[PBE] GeSi3O8 (Immm, no. 71), iron incorporated on the silicon sublattice (Fe_Si) (site 2 of 2), sublattice concentration 1/9: net spin magnetic moment per cell = 2 μB, largest single-site spin moment (m_max) = 1.459 μB
[optB88-vdW] Ti2SiGe (P-6m2, no. 187) (remark: doubtful: it includes the strain energy of another functional's geometry): formation energy from the elements = -0.4 eV per atom
[PBEsol] Ge3SSeTe (P3m1, no. 156), neutral tellurium-on-selenium antisite defect (Te_Se), supercell of 24 atoms: mean outward relaxation of the nearest neighbours around the defect = 0.077 angstrom, maximum change in position of a host atom = 0.113 angstrom
[PBEsol] Zr3GeO8 (I-42m, no. 121), scandium incorporated on the zirconium sublattice (Sc_Zr) (4-fold site), sublattice concentration 1/6: substitution energy E_sub = 2.6 eV
[PBEsol] NaCl-type LiH, lead incorporated on the lithium sublattice (Pb_Li), sublattice concentration 1/27 (remark: doubtful): net spin magnetic moment per cell = 0.085 μB, largest single-site spin moment (m_max) = 0.004 μB
[PBE] Mn6AlGaC2 (Fm-3m) (remark: doubtful: the k-mesh, or the interpolation on it, may be too coarse): density of states within about 0.4 eV of the Fermi energy = 0.849 states/eV per atom, spin polarisation in the vicinity of the Fermi level = -30.42 %
[GFN1-xTB (tight binding)] B6N3AsP2 (P31m): electron band mass = 0.65 m₀
[r2SCAN] WMoO6 (Pm, no. 6), tantalum incorporated on the tungsten sublattice (Ta_W), sublattice concentration 1/4: net spin magnetic moment per cell = 1 μB, largest single-site spin moment (m_max) = 0.618 μB
[SCAN] Hf4ZrC5 (R-3m, no. 166): density of states within about 0.4 eV of the Fermi energy = 0.128 states/eV per atom
[RPBE] AuBi2, (111) film, about 8 Å thick, with Sn for the outermost Bi: theoretical bandgap energy = 0.0 eV
[PBEsol] InSc2BN4 (Cm), (010) surface, 3.4 Å film (remark: doubtful: the cells may differ in a second way, such as a distortion that only some of them made, so their differences needn't come from the stated change): ionisation energy = 5.0 eV
[MACE-MPA-0 (machine-learned potential)] β1-Ni3Si, silver incorporated on the nickel sublattice (Ag_Ni), sublattice concentration 1/24: substitution energy E_sub = 1.9 eV
[PBEsol] FeCrSi2 (P2_1, no. 4), (001) slab, 4.5 Å thick: net magnetic moment μ = 0.6 μB per atom
[PET-MAD-S 1.6 (machine-learned potential)] W2MoN3 (P-6m2), neutral Mo vacancy, 24-atom cell, from the pure elements: ΔEf = -1.8 eV
[PBE] Ti2NbCN2 (Immm) (remark: doubtful: it includes the strain energy of another functional's geometry): formation energy from the elements = -1.3 eV per atom
[PBEsol] CaMg9Fe2 (P6/mmm): formation energy from the elements = 0.2 eV per atom
[rSCAN] SiGe7 (Pmm2, no. 25), neutral germanium self-interstitial (Ge_i), 32-atom supercell, Si-rich conditions (remark: doubtful: it includes the strain energy of another functional's geometry): ΔEf = 4.0 eV
[PBE] TaNiSi (F-43m, no. 216), (110) slab, 6.0 Å thick: E_vac − EF = 4.7 eV
[PBE+D3(BJ)] Sb2Se2Te (R3m, no. 160): cell volume per atom = 28 Å³/atom; vs measured: volume = 28.79 Å³/atom (diffraction)
[r2SCAN] YScInN3 (P3m1, no. 156): electron band mass = 0.49 m₀
[PBEsol] LaFeSi (P4/nmm, no. 129): cell volume per atom = 19 Å³/atom
[PBEsol] C49 HfGe2, neutral hydrogen interstitial (H_i), supercell of 30 atoms: density of states within about 0.4 eV of the Fermi energy = 0.311 states/eV per atom
[PET-OMat-S (machine-learned potential)] Pt3Si2 (Cmcm, no. 63): cell volume per atom = 15 Å³/atom
[PET-OMAD-S (machine-learned potential)] Hf3SnS4Se2Te2, sheet: mixing enthalpy ΔH_mix with respect to Sn2S2SeTe and Hf2S2SeTe in the same 2D structure = 17.09 meV atom⁻¹